Calculated properties

MACE-MPA-0 (machine-learned potential) run on Te₂SeSO₈ (Cm) finished: volume = 16.4 Å³ per atom
rev-vdW-DF2 run on NiSi (Pmmn) finished: volume = 11.6 Å³ per atom [experiment: NiSi (Pnma): volume 12.10 Å³/atom (diffraction)]
RS-DDH+SOC run on SrBi2O4 (C2/m), +2% uniaxial strain along [001] finished: calculated band gap = 4.12 eV
MACE-MPA-0 (machine-learned potential) run on CuGa3P2Te2 (P-4m2) finished: elastic constant C44 = 36.14 GPa, Poisson's ratio (Hill average) = 0.297, longitudinal speed of sound in a polycrystal = 4.430 km/s, transverse speed of sound in a polycrystal = 2.379 km/s, elastic Debye temperature = 272.9 K
r2SCAN run on BaSnF₆ (R3̄) finished: lattice constant a = 7.408 Å, lattice constant c = 7.383 Å, density = 5.254 g/cm³, mean distance to the nearest neighbour = 2.077 Å [experiment: a = 7.428, c = 7.418 Å (single crystal, single-crystal X-ray diffraction)]
SevenNet-0 (machine-learned potential) run on RuPtO₄ (Cmmm) finished: lowest optical phonon at the zone centre (negative if imaginary) = 109.9 cm⁻¹
optB86b-vdW run on CrIr3 (Pm-3m), +2% uniaxial strain along [111] finished: volume = 13.9 Å³ per atom
HSE06+D3(BJ) run on HfTeSe (C2/m) (remark: doubtful: it includes the strain energy of another functional's geometry) finished: energy of mixing from HfSe2 and HfTe2 in the P-3m1 structure = 6.900 meV/atom
r2SCAN+D3(BJ)-ATM run on SrNb₂O₆ (C2/m) finished: static dielectric constant = 14.4 [experiment: SrNb2O6 (P21/c): static permittivity 20.1 (ceramic, microwave frequency)]
WC run on HfTaGa (Fmmm) finished: density of states within about 0.2 eV of the Fermi level = 0.403 states/eV per atom
r2SCAN run on Cs₂HfBr₅I (I4mm), [110] axis strained by +2%, remaining dimensions unchanged finished: lowest optical phonon at the zone centre (negative if imaginary) = 19.75 cm⁻¹, mean electronic relative permittivity = 3.167, long-wavelength refractive index (mean over directions) = 1.780
SCAN+rVV10 run on NiCuSb₂ (P3̄m1), (112̄0) in-plane biaxial strain of +2%, no out-of-plane cell relaxation finished: calculated band gap = 0.00 eV